DFT results

Formula, Symmetry, System, Functional, Remark, Result, observed
CsAuSeS, P2/m, (4+4) SL, MS1, doubtful, hole effective mass mh* harmonically averaged over directions 1.483 m0, -
Eu2Li2Te2HF, P-4m2, (1+1) SL, PBEsol0, -, calculated bandgap energy 2.70 eV, -
RuO2, P42/mnm, -, PBEsol+DMFT, -, long-time d-shell moment in the paramagnet (maximum over sites) 0.678 μB; maximum equal-time d-shell moment 1.669 μB; mass enhancement factor 1.692, -
BaPdAgBi2, P4/nmm, -, vdW-DF-cx, -, average DOS within approximately ±0.4 eV of the Fermi level 0.382 states/eV per atom, -
TaNb3Co4, I4mm, -, r2SCAN+rVV10, -, ΔEf 0.11 eV per atom, -
Ba3GeO, Pm-3m, -, DFT-HSE06, -, calculated bandgap energy 0.00 eV, "Ba3GeO (orthorhombic inverse perovskite, Pnma): band gap = 0.58 eV (ceramic, 300 K, diffuse reflectance)"
Mg2Zn2S2SeTe, Pmm2, 1 + 1 superlattice, PET-OMat-S (machine-learned potential), -, bulk modulus K 51 GPa, -
IrCo4Ni, C2, -, DFT-PBEsol, doubtful, average DOS within approximately ±0.4 eV of the Fermi level 1.375 states/eV per atom, -
ZnHg2TeSe2, Cmc2_1, -, MACE-MPA-0 (machine-learned potential), -, bulk modulus K 42 GPa, -
KRbCu2C4, P4/mmm, (2+2) SL, DFT-r2SCAN, doubtful, me* 0.61 m0, -
UCo4Sn, F-43m, -, DFT-r2SCAN, -, 589 nm reflectivity 61.16 %; real refractive index (589 nm) 3.926; imaginary refractive index (589 nm) 4.021; real refractive index (193 nm) 1.254; imaginary refractive index (193 nm) 2.317, -
Zr2Ir4SnSi, Amm2, (1+1) SL, DFT-r2SCAN, -, average bond length from Sn to its 9 closest atoms 2.776 Å, -
CoCu2Al2, Imm2, -, v2-sregTM, -, average DOS within approximately ±0.4 eV of the Fermi level 0.467 states/eV per atom, -
La2PdPtGa2N2, P2_1/m, (2+2) SL, DFT-PBEsol, -, ΔEf -1.04 eV per atom, -
Cs3CuAgI, P4/mmm, 1 + 1 superlattice, r2SCAN0, -, calculated bandgap energy 0.90 eV, -
Zr2Ta2SeSTe6, P3m1, 2 + 2 superlattice, OFR2, -, average DOS within approximately ±0.4 eV of the Fermi level 0.443 states/eV per atom, -
Ti2AgAu, Pmm2, (3+3) SL, DFT (LDA), doubtful: it includes the strain energy of another functional's geometry, ΔEf -0.15 eV per atom, -
In2NbVO8, Amm2, (1+1) SL, DFT-r2SCAN, -, atomic volume 14.2 Å³ per atom, -
Ba2AgIrS4, C2/m, (1+1) SL, DFT-PBEsol, -, "average DOS within approximately ±0.4 eV of the Fermi level 0.737 states/eV per atom; G_VRH 20.39 GPa; isotropic Young's modulus in the Voigt–Reuss–Hill (VRH) scheme 53.30 GPa; ω_max(Γ) of the simulation cell 348.1 1/cm; Poisson's ratio (Hill) 0.307; speed of sound (longitudinal, polycrystalline) 3.513 km s⁻¹", -
BaSrFeRuO6, F-43m, (1+1) SL, PBEsol+U, not the ground state, net magnetic moment μ 0.72 Bohr magnetons per atom, -
BaIrS2, Cmcm, -, DFT (LDA), doubtful: it includes the strain energy of another functional's geometry, ΔEf -1.18 eV per atom, -
K4Ge4As2SbP, Cm, -, DFT-HSE06, -, calculated bandgap energy 0.85 eV, -
MgHf2C, R-3m, -, optB86b-vdW, -, average DOS within approximately ±0.4 eV of the Fermi level 0.459 states/eV per atom, -
Cu3Ag3Al2, Pmm2, (1+1) SL, EAM (force field), -, atomic volume 15.4 Å³ per atom, -
ErIrSi3, I4mm, -, DFT-PBEsol, -, net magnetic moment μ 0.50 Bohr magnetons per atom, -
Nb2Ir2SiGe, P-6m2, -, DFT-PBEsol, -, bulk modulus K 252 GPa, -
TaPd3, Pmmn, -, SOGGA, -, atomic volume 14.8 Å³ per atom, TaPd3 (I4/mmm): volume = 15.01 Å³/atom (diffraction)
RbZnAs, P6_3/mmc, -, DFT-r2SCAN, -, bulk modulus K 36 GPa, -
CuAl2-type AgIn2, -, -, AM05, -, average DOS within approximately ±0.4 eV of the Fermi level 0.388 states/eV per atom, -
La2CuAuIn2Ga4, Pmm2, 1 + 1 superlattice, DFT-PBEsol, -, atomic volume 20.9 Å³ per atom, -
NaAgCdSe2, P3m1, -, DFT-PBEsol, -, ΔEf -0.57 eV per atom, -
PtPdNiGa, Pmmm, -, DFT-PBEsol, -, atomic volume 13.4 Å³ per atom, -